Within MACE-MPA-0 (machine-learned potential), HfZrTi4N6 (space group C2) is found to have an E_form of -1.74 eV atom⁻¹.

Within r²SCAN, sinoite (Si2N2O) is found to have an atomic volume of 11.9 A^3/atom. Measurements on it find a volume of 11.70 Å³/atom (diffraction).

Within PBEsol, the neutral Pd self-interstitial (Pd_i) in fcc Pd (27-atom cell, from the pure elements) (remark: doubtful) is found to have a formation enthalpy of 6.59 eV.

Within PBEsol, a neutral vacancy (Vac_Mg) in fcc Mg (36-atom cell) is found to have a DOS within ~0.4 eV of EF of 0.467 states/eV per atom.

Ni substituting for Li (site 2 of 3) in Li6O2ClBr (space group P4/mmm) (1 in 18) was studied in PBE0 (remark: doubtful), where its calculated largest energy gap near the Fermi level equals 4.035 eV.

TaNbC (space group P3m1) was studied in PBE, where its DOS within ~0.2 eV of EF equals 0.289 states/eV per atom.

Within PBE+D3(BJ), InGa3Sb2As2 (space group Amm2) is found to have an atomic volume of 27.6 A^3/atom.

Within PBE+D3(BJ), Bi substituting for Se (Bi_Se) (site 1 of 3) in W3MoS5Se3 (space group Cm) (1 in 6) is found to have a cell parameter a of 25.89 Å, a unit-cell parameter b of 3.200 Å, a unit-cell edge length c of 5.552 Å, a ⟨dNN⟩ (dopant site, 3-fold coordination) of 2.861 Å and a change in average atomic volume of 2.529 %.

A 2D sheet of NbSSe was studied in HSE06, where its calculated band gap Eg equals 0.00 eV.

Within rVV10, 2H-NbS2 is found to have an atomic volume of 20.2 A^3/atom.

A neutral Zr vacancy in Cs2ZrBr3I3 (space group R3m) (36-atom cell, from the pure elements) was studied in LDA (remark: doubtful: it includes the strain energy of another functional's geometry), where its formation enthalpy equals 8.32 eV.

BiSb3Te6 (space group Cm) was studied in MACE-MPA-0+D3(BJ) (machine-learned potential), where its E_form equals -0.17 eV atom⁻¹.

Within PBEsol, a 2D sheet of Cu2WP2Cl2 (remark: doubtful) is found to have an IP of 4.48 eV.

Within PBE+U, K3CoF6 (space group Fm-3m) (remark: doubtful) is found to have a DOS within ~0.4 eV of EF of 0.384 states/eV per atom and a spin polarization ratio near the Fermi energy of -100 %.

Within PBE+D3(BJ), SbBr3 (space group C2/m) is found to have a K0 of 12 GPa.

CaAlAs (space group P3m1) was studied in PBEsol, where its K0 equals 49 GPa.

Se substituting for S (site 1 of 5) in Mo4S5Te3 (space group P3m1) (1 in 20) was studied in PBE+D3(BJ), where its substitution energy equals 0.37 eV.

Within PBE, the (001) surface of erlichmanite (OsS2) (11.3 Å film) is found to have an electron affinity (EA) of 4.56 eV.

Within r²SCAN+SOC, Nb substituting for Ta (Nb_Ta) in a sheet of TaS2 (under +4% of biaxial strain in its plane, 1 in 12) (remark: doubtful: it includes the strain energy of another functional's geometry) is found to have a substitution energy of -0.22 eV.

Within PBEsol, I substituting for S in zinc-blende ZnS (space group F-43m) (1 in 16) is found to have a substitution energy of 2.47 eV.

Within r²SCAN, neutral N at an interstitial site (N_i) in HfTa2Si6 (space group C222) (36-atom cell) is found to have a DOS within ~0.4 eV of EF of 0.257 states/eV per atom.

A 2D sheet of BiSbSTe2 (space group R3m) (3 layers) was studied in PBE+D3(BJ) (remark: doubtful), where its IP equals 5.65 eV.

Within PBEsol, Mg3Zn2O5 (space group C2/m) is found to have a calculated band gap Eg of 2.73 eV.

A 2D sheet of α-GeSe (space group Pnma) (3 layers) was studied in HSE06@PBE, where its electron affinity (EA) equals 3.43 eV. Experimentally, GeSe (Pnma) has an electron affinity of 4.27 eV (ionisation energy less the band gap).